Computed values

crystal, symmetry, case, lab value, method, remark, electron work function [eV]
Ni2TlSe2, I4/mmm, "(101) surface, 11.0 Å film", -, DFT-PBEsol, -, 4.86
ZrHfN2(010) surface, #12, d_slab = 6.3 Å, -, WC, -, 3.78
Pd7ScAs2(100) surface, #139, d_slab = 6.0 Å, -, hybrid DFT (HSE06), -, 4.35
NbTiCN(001) surface, #12, d_slab = 15.5 Å, -, hybrid DFT (HSE06), -, 3.00
monoclinic V6C5(110) surface, #12, d_slab = 8.4 Å, -, DFT-PBEsol, -, 3.46
HfAuN, -, "(010) film, about 10 Å thick (on the ordered crystal's own axes), with Cu for the outermost Au", -, TM, -, 3.53
L12 FePd3, Pm-3m, "(311) surface, 6.9 Å film", -, TM, -, 4.79
LaPtI, -, "Te substituting for I in a sheet, 1 in 8", -, DFT (LDA), doubtful, 5.01
NiKCs2F6(110) surface, #225, d_slab = 9.4 Å, -, DFT (r2SCAN), -, 5.60
Li2IrSi3, P63/mmc, "(10-10) surface, 8.6 Å film", -, DFT (r2SCAN), -, 3.91
AlFeGe(001) surface, #129, d_slab = 10.9 Å, -, DFT (r2SCAN), -, 4.03
NbScN2(11-20) surface, #194, d_slab = 6.1 Å, -, mBEEF, -, 3.27
NiRuHfSi2(100) surface, #119, d_slab = 3.8 Å, -, TM, -, 4.39
Ag5ZrMg4(110) surface, #123, d_slab = 8.9 Å, -, HSE12s, -, 3.94
yttrium hypocarbide electride(11-20) surface, #166, d_slab = 10.7 Å, "Y2C (R-3m): work function = 2.9 eV (polycrystal, photoelectron spectroscopy)", DFT (r2SCAN), -, 2.76
Sn6Au2Pd, -, "(100)-oriented slab, ≈10-Å-thick layer with the outermost Sn substituted by In, indices in the ordered crystal's lattice basis", -, hybrid DFT (HSE06), -, 4.25